Simulation summary

ordered Mg0.25Zn0.75O in P-43m, pressure: 6 GPa
functional: DD-r²SCANH
theoretical energy gap: 4.02 eV
observed: Mg0.25Zn0.75O (alloy, P63mc): band gap = 3.83 eV (film, optical absorption)

Cd3Sb2 in P-3m1, in the In3Sb2 lattice
functional: HSE06
theoretical energy gap: 0.00 eV

Rb2Li2CaZnSe4 in C222, +1.12% shear strain between [010] and [001]
functional: HSE06
theoretical energy gap: 3.04 eV

clausthalite (lead monoselenide), ε = -3.6% along [111], all other strain components zero
functional: B3LYP
theoretical energy gap: 1.12 eV
observed: unstrained PbSe (cubic, Fm-3m): band gap = 0.28 eV